Calculated properties

formula & space group & case & method & remark & result & lab value \\
\hline
Sc7InN8 & C2/m & +0.5% biaxial strain in the (010) plane & PET-MAD-S 1.6 (machine-learned potential) & - & E_strained − E_unstrained 0.815 meV per atom; mean in-plane stress (negative in compression) 2.217 GPa & - \\
TaWMo3P5 & P3m1 & -0.8% biaxial strain in the (10-10) plane & PBEsol & - & V/N 14.3 Å3/atom & - \\
ScAlO3 (scandium aluminate) & R3c & (0001) biaxial strain, ε = +1.5% & rigid-ion Morse (force field) & - & lowest Γ-point phonon frequency excluding acoustic modes (imaginary reported as negative) 206.1 cm⁻¹ & - \\
Pd2Ag & Cmcm & at 8 gigapascals & PBEsol & - & unit-cell parameter a 3.913 Å; unit cell dimension b 11.67 Å; c-axis lattice parameter 3.824 Å; mass density 12.20 g/cm3; average nearest-neighbor distance 2.719 Å & - \\
TlBi & R-3m & - & PET-MAD-S 1.6 (machine-learned potential) & - & V/N 31.6 Å3/atom & - \\
KNbO3 & Pm-3m & - & PBE & - & highest Γ-point phonon frequency of the simulation cell 849.0 cm⁻¹ & - \\
zinc blende SiGe & - & (110) biaxial strain, ε = -1.2% & LDA & without LO-TO splitting & highest optical phonon frequency at Γ 427 cm⁻¹ & Si0.5Ge0.5 (diamond-type random alloy, Fd-3m): highest zone-centre phonon 490 cm⁻¹ (film, 300 K, Raman scattering) \\
SnSi5C4Ge2 & Cm & - & r2SCAN & - & mean density of states in a window of roughly ±0.4 eV centred on E_F 0.075 states/eV per atom & - \\
Hg2SSe & P3m1 & (0001) biaxial strain, ε = -1.2% & B3PW91 & - & theoretical electronic band gap 0.41 eV & - \\
CoAl (cobalt aluminide) & C2/m & +2% (010) biaxial strain, out-of-plane dimension fixed & PBE & - & average nearest-neighbor distance 2.448 Å; shortest center-to-vertex distance in the Co coordination polyhedron 2.426 Å; longest Co–X distance (X = first-shell neighbor) 3.082 Å & - \\
tetragonal BaTiO3 & P4mm & +0.8% biaxial strain in the (110) plane & PBEsol0 & - & theoretical electronic band gap 3.91 eV & unstrained BaTiO3 (tetragonal, P4mm): band gap 3.3 eV \\
Mg3S2Se & I-4m2 & - & PBEsol & - & ΔH_f -1.34 eV per atom & - \\
Nb3Mo3Al2 & R32 & +1% biaxial strain in the (0001) plane & PET-OMat-S (machine-learned potential) & - & V/N 16.7 Å3/atom & - \\
Zr2AlN & P63/mmc & - & r2SCAN & - & N(E_F) 0.358 states/eV per atom & - \\
Cd4SnSiO8 & I-4 & uniaxial strain ε = -1.5% along [001] & PBEsol & - & average Poisson strain 0.593 % & - \\
beta-mercurous molybdate & - & uniaxial strain ε = +1.6% along [001] & LDA & doubtful & conduction-band effective mass 1.00 m_0 & - \\
MnNiP & P-62m & (0001) biaxial strain, ε = +3% & LDA & - & out-of-plane strain normal to (0001) -3.430 % & - \\
WMoO6 & P21/m & (001) biaxial strain, ε = +1% & rev-vdW-DF2 & - & V/N 12.8 Å3/atom & - \\
Li2TaNbO6 & R-3 & - & r2SCAN & - & directional harmonic mean hole mass ⟨1/m_h*⟩⁻¹ 1.793 m_0 & - \\
TiAs (titanium arsenide) & Fm-3m & - & LDA & - & ΔH_f -0.95 eV per atom & TiAs (P63/mmc): formation enthalpy -35.8 kcal/mol (298 K) \\
CdZn2Te3 & C2221 & +0.75% biaxial strain in the (100) plane & bond-order (force field) & - & E_strained − E_unstrained 0.605 meV per atom; mean in-plane stress (negative in compression) 0.439 GPa & - \\
Pd3NiGeSi3 & Pm & - & r2SCAN & - & V/N 14.4 Å3/atom & - \\
CoRu3Ni2Si3 & I-4m2 & - & PBEsol & - & ΔH_f 0.01 eV per atom & - \\
Ba2ScTaO6 & P4/mmm & - & revTPSS & doubtful: it includes the strain energy of another functional's geometry & ΔH_f -3.19 eV per atom & - \\